Compound, Symmetry, Case, Theory, Result, expt.
InCu7O4, C2/m, -, r2SCAN, lattice constant a 6.338 Å; lattice constant b 5.975 Å; lattice constant c 9.098 Å, -
silver (Ag), -, -, PBEsol, lattice constant a 4.054 Å; density 10.75 g/cm³; mean distance to the nearest neighbour 2.867 Å; mean distance from Ag to its 12 nearest neighbours 2.867 Å, "a = 4.08 Å, density 10.5 g/cm³ (bulk)"
WGeSi, No. 12, "Ga at the Si position (Ga_{Si}), 1/12 substitution", PBEsol, lattice constant a 8.667 Å; lattice constant b 3.261 Å; lattice constant c 6.519 Å; mean distance from the doped site to its 10 nearest neighbours 2.690 Å; change in volume per atom 0.464 %, -
Cu3Sn, P63/mmc, -, PBEsol, lattice constant a 5.493 Å; lattice constant c 4.236 Å, -
TaNb, No. 65, -, PBEsol, lattice constant a 3.276 Å; lattice constant b 4.641 Å; lattice constant c 4.625 Å; density 12.93 g/cm³; mean distance to the nearest neighbour 2.834 Å; shortest distance between two atoms 2.834 Å, -
WMo3S8, No. 187, "Sb at the W position (Sb_{W}), 1/4 substitution", PBE+D3(BJ), lattice constant a 3.186 Å; lattice constant c 24.03 Å; mean distance from the doped site to its 6 nearest neighbours 2.522 Å; change in volume per atom 1.733 %, -
HfTi2V2N5, Immm, -, PBEsol, lattice constant a 2.985 Å; lattice constant b 4.232 Å; lattice constant c 14.97 Å; density 7.838 g/cm³; mean distance to the nearest neighbour 2.073 Å; shortest distance between two atoms 2.045 Å, -
GaAl3P2Sb2, No. 115, -, PBE, lattice constant a 4.153 Å; lattice constant c 11.64 Å, -
ReSTe, No. 216, -, PBE, lattice constant a 10.18 Å, "a = 10.044 Å (296 K, diffraction)"
BiSbSeTe2, No. 160, "P at the Se position (P_{Se}), 1/7 substitution", PBE+D3(BJ), lattice constant a 4.216 Å; lattice constant c 29.52 Å; mean distance from the doped site to its 6 nearest neighbours 2.904 Å; change in volume per atom -1.312 %, -
zinc oxide (ZnO), No. 160, "In at the Zn position (In_{Zn}) (site 4 of 5), 6.67% In-doped", PBEsol, lattice constant a 3.251 Å; lattice constant c 39.64 Å; mean distance from the doped site to its 4 nearest neighbours 2.093 Å; change in volume per atom 2.788 %, -
In3Al2GaAs3Sb3, Cm, "Ge substituting for In (site 2 of 2), 11.1% Ge", r2SCAN, lattice constant a 7.485 Å; lattice constant b 12.95 Å; lattice constant c 7.522 Å; mean distance from the doped site to its 4 nearest neighbours 2.600 Å; change in volume per atom -0.579 %, -
Ni3Al4, No. 12, -, PBEsol, lattice constant a 11.24 Å; lattice constant b 3.843 Å; lattice constant c 4.770 Å; density 4.809 g/cm³; mean distance to the nearest neighbour 2.394 Å; β of the conventional cell 107.9 °, -
lithium hexafluorophosphate (LiPF6), No. 148, "Ge at the P position (Ge_{P}), at a (0001) biaxial strain of +3% (ordered structure's axes), site fraction 1/4", PBE, lattice constant a 5.219 Å; lattice constant c 12.92 Å; mean distance from the doped site to its 6 nearest neighbours 1.820 Å; change in volume per atom 2.499 %, -
In3GaAl2N6, No. 156, -, PBEsol, lattice constant a 3.324 Å; lattice constant c 16.39 Å, -
SnGe3Si2N8, No. 6, "Al at the Si position (Al_{Si}) (site 1 of 2), 1/4 substitution", PBEsol, lattice constant a 8.021 Å; lattice constant b 3.093 Å; lattice constant c 8.137 Å; mean distance from the doped site to its 4 nearest neighbours 1.860 Å; change in volume per atom 1.632 %, -
titanium monosilicide (TiSi), No. 65, -, PBEsol, lattice constant a 3.607 Å; lattice constant b 4.129 Å; lattice constant c 3.790 Å, -
Mg3CdZn2O6, No. 156, -, PBE, lattice constant a 3.339 Å; lattice constant c 16.13 Å, -
MgZnSSe, No. 156, -, PBEsol, lattice constant a 3.967 Å; lattice constant c 19.78 Å, -
TaAs, I41md, "Ge substituting for As, 1 in 18", PBEsol, lattice constant a 3.435 Å; lattice constant c 11.59 Å; mean distance from the doped site to its 6 nearest neighbours 2.610 Å; change in volume per atom -0.038 %, -
chalcopyrite CuGaSe2, I-42d, "Hg substituting for Cu, 1 in 8", PBEsol, lattice constant a 5.640 Å; lattice constant c 11.20 Å; mean distance from the doped site to its 4 nearest neighbours 2.645 Å; change in volume per atom 3.419 %, -
Si4Ge3Sn, P1, -, PBE, lattice constant a 4.043 Å; lattice constant b 7.010 Å; lattice constant c 7.015 Å, -
Al2PAs, No. 156, -, PBEsol, lattice constant a 3.937 Å; lattice constant c 6.468 Å, -
NaNO2, Imm2, "Se substituting for N, 1 in 8", PBEsol, lattice constant a 3.513 Å; lattice constant b 5.480 Å; lattice constant c 5.666 Å; mean distance from the doped site to its 2 nearest neighbours 1.699 Å; change in volume per atom 2.816 %, -